Simulation summary

crystal	space group	case	functional	average volume per atom [A^3/atom]	experiment
CNNbTi	Pmm2	-	TM	10.7	-
matlockite ClFPb	-	-	DFT-r2SCAN	20.4	volume 20.32 Å³/atom (diffraction)
cesium bromide (CsBr2)	C2/m	-	PBE0	48.7	-
Cr3Si-type Nb3Pt	-	-	DFT (LDA)	16.6	volume 16.96 Å³/atom (diffraction)
As2B2GaSb	Imm2	-	PET-OMAD-S (machine-learned potential)	17.5	-
AuIrS2	R-3m	+2% uniaxial strain along [0001]	DFT-PBEsol	18.9	-
Al2BCHf4	P-3m1	-	optB86b-vdW	17.1	-
AgLaOS	Cmme	-	MS0	19.7	AgLaOS (P4/nmm): volume 18.74 Å³/atom (diffraction)
tantalum silicide (TaSi)	Pnma	under uniaxial strain of +0.5% in the [001] direction	r2SCAN+SOC	15.2	-
BrClSe2V2	Pm	-	HSE06+D3(BJ)	21.0	-
BInPSb	R3m	under uniaxial strain of -0.5% in the [0001] direction	DFT-r2SCAN	21.9	-
HfSiO4	I41/amd	-	vdW-DF-cx	10.8	volume 10.73 Å³/atom (diffraction)